Simulation summary

InMg₂O₆Ta [#146] was studied in r²SCAN, where its energy of formation equals -2.77 eV per atom.
Sr5NiPd2Zn2 [Cmc21] was studied in r²SCAN, where its net moment equals 0.00 μB per atom.
Measurements on SrGe (Cmcm) find a volume of 28.46 Å³/atom (diffraction). Within r²SCAN, strontium monogermanide [#62] is found to have a volume of 28.6 Å³ per atom.
Within the study of doping limits (r²SCAN+rVV10, against HSE06's band edges), GaAl3Te4 [P3m1] is found to have a p-type doping limit above the valence-band top of -0.40 eV.
The (0001) surface of Cs2Ba2SrO4 [R3m] was studied in r²SCAN+rVV10, where its semilocal electron affinity equals -0.30 eV and its semilocal ionisation energy equals 1.55 eV.
When Nb2O5 (phase not stated) is measured, the density is 4.6 g/cm³ (given as specific gravity) and the cohesive energy is 6.85 eV per atom (atomization enthalpy at 298 K, from measured heats, thermochemical cycle). Within r²SCAN, niobium pentoxide [#87] is found to have a density of 3.83 g/cm³, an energy above competing phases of 97 meV/atom and a cohesive energy of 6.66 eV/atom.
InO₃Sm [#62] was studied in r²SCAN, where its bulk modulus equals 166 GPa.
La₂O₆TaV [#14] was studied in r²SCAN, where its bulk modulus equals 167 GPa.
Within HSE06, CaSiF6 [P-31c] is found to have a theoretical band gap of 10.15 eV.
The (100) facet of In₄IrLa₁₂ [#229] was studied in r²SCAN, where its surface energy equals 0.77 J/m².
Within r²SCAN, Hf₈PS₄Se₃Si₈ [#99] is found to have a bulk modulus of 133 GPa.
gallium monoxide [#58] was studied in r²SCAN, where its shear modulus equals 36 GPa and its Young's modulus equals 74 GPa.
Within r²SCAN, P₄PtSe₈Zr₈ [#166] is found to have a bulk modulus of 77 GPa.
GeSi₇ [#186] was studied in the study of doping limits (r²SCAN, against HSE06's band edges), where its p-type doping limit above the valence-band top equals -1.49 eV and its n-type doping limit below the conduction-band bottom equals -1.21 eV.
Within r²SCAN, B₄Mn₂W [#71] is found to have a density of 9.37 g/cm³, an energy above competing phases of 37 meV/atom, a cohesive energy of 5.99 eV/atom and a states at Fermi level of 0.29 per eV per atom.
Within r²SCAN, AcAl₄ [#74] is found to have a density of 4.95 g/cm³, an energy above competing phases of 109 meV/atom, a cohesive energy of 3.82 eV/atom and a states at Fermi level of 0.37 per eV per atom.